DFT results

B3PW91 gives monoclinic Ca4H6BrCl (space group C2/m) (-1.5% uniaxial strain along [010]) a calculated Eg (direct) of 3.226 eV.
HSE06+D3(BJ) gives monoclinic In2Al2Se3Te (space group Pm) a calculated Eg (direct) of 1.550 eV.
r²SCAN predicts that orthorhombic Sr2Ta2O7 (space group Cmc2_1) (+1.5% uniaxial strain along [010], other dimensions held) has a calculated Eg (direct) of 3.402 eV. Experimentally, unstrained Sr2Ta2O7 (Cmcm) has a band gap of 4.6 eV.
r²SCAN predicts that orthorhombic Ge2SnSiO8 (space group Pmmm) (-1% uniaxial strain along [001]) has a calculated Eg (direct) of 2.430 eV.
DSH gives hexagonal ZrS2 (space group P6_3mc) (-1% biaxial strain in the (0001) plane) a calculated Eg (direct) of 2.715 eV.
r²SCAN+D3(BJ) gives monoclinic GeCl3F3Si (space group C2/m) (at 4 GPa) a calculated Eg (direct) of 5.348 eV.
evGW0@PBEsol gives tetragonal CO2 (space group P4_2/mnm) a calculated Eg (direct) of 11.46 eV.
HSEsol predicts that HfSi5N8 (space group F-43m) has a calculated Eg (direct) of 4.630 eV.
evGW0@PBEsol gives rhombohedral InGa4PAs4 (space group R3m) (at 4 GPa) a calculated Eg (direct) of 1.298 eV.
rSCAN gives RbCuF6 (space group R-3m) a calculated Eg (direct) of 1.050 eV.
LDA gives stannite Cu2HgGeS4 (space group I-42m) (-2% biaxial strain in the (110) plane) a calculated Eg (direct) of 0.208 eV. When unstrained Cu2HgGeS4 (high-temperature orthorhombic, Pmn21) is measured, the band gap is 1.6 eV.
TASK gives triclinic CH8N4O4Te (space group P-1) (+2% biaxial strain in the (100) plane) a calculated Eg (direct) of 4.256 eV.